InTe (I4/mcm), (101) surface, 5.4 Å film by HSE06 → calculated energy band gap 1.04 eV [experiment: bulk InTe (tetragonal TlSe-type, I4/mcm): band gap = 0.4 eV (77 K, scanning tunnelling spectroscopy)]
LaSc2Al3, (110) film, about 12 Å thick (on the ordered crystal's own axes) by HSE06 → calculated energy band gap 0.00 eV
Sn2PbSi3C4Ge2 (P1) by LDA → calculated energy band gap 0.00 eV
SrIrBN (P4/nmm), (100) surface, thickness t = 13.1 Å by PBEsol → calculated energy band gap 0.00 eV
InAl4P3Sb2 (R3m), (11-20) surface, 4.1 Å film by r2SCAN → calculated energy band gap 2.14 eV
PdNiF6 (R-3) by r2SCAN → calculated energy band gap 1.43 eV
LaNiAl4Ge2 (R-3m) by HSE06 → calculated energy band gap 0.00 eV
RbK2P (Fm-3m), (110) surface, 16.8 Å film by HISS → calculated energy band gap 0.92 eV
CrWTiHf2N5 (Imm2) by PBEsol → calculated energy band gap 0.00 eV
LaCoGe2Si (Fmm2) by HSE06 → calculated energy band gap 0.00 eV
RhNbO4 (P2/c), (010) surface, thickness t = 5.7 Å by BEEF-vdW → calculated energy band gap 0.93 eV
CoPdMnNi (C2/m) by HSE06 → calculated energy band gap 0.00 eV
CuSn2 (Pnma), (100) surface, thickness t = 10.7 Å by HSE06 → calculated energy band gap 0.00 eV
W3Cr (Fm-3m), (110) surface, thickness t = 6.5 Å by LDA → calculated energy band gap 0.00 eV
RbGeO6I (P312), (11-20) surface, 10.1 Å film by r2SCAN → calculated energy band gap 1.58 eV
SrGaTaO5 (C2/c), (110) surface, 10.4 Å film by vdW-DF-cx → calculated energy band gap 3.60 eV
WCr2, (10-10) film, about 8 Å thick, with V for the outermost Cr by HSE06 → calculated energy band gap 0.00 eV
Sc6SiTe5 (C2/m), (010) surface, thickness t = 12.2 Å by PBEsol → calculated energy band gap 0.00 eV
Mg3LuSc2N3O3 (C2/m) by PBEsol → calculated energy band gap 0.66 eV
Co2AgAl (P3m1), (11-20) surface, thickness t = 4.0 Å by HSE06 → calculated energy band gap 0.00 eV
TeSe2 (R-3m), two-dimensional structure, 3 layers thick by HSE06+D3 → calculated energy band gap 0.66 eV
In4GaAs5 (R3m), (11-20) surface, thickness t = 8.5 Å by LAK → calculated energy band gap 1.38 eV [experiment: Ga0.2In0.8As (alloy, F-43m): band gap = 0.51 eV (film, 300 K, direct, epitaxial single crystal on (100) GaAs, n = 1e17 to 1e18 cm-3, electroreflectance)]
Pb3SnTeSSe2 (C2/m) by GW (G0W0 from r²SCAN) → calculated energy band gap 0.39 eV
WCrFeAl (F-43m), (110) surface, thickness t = 6.2 Å by HSE06 → calculated energy band gap 0.00 eV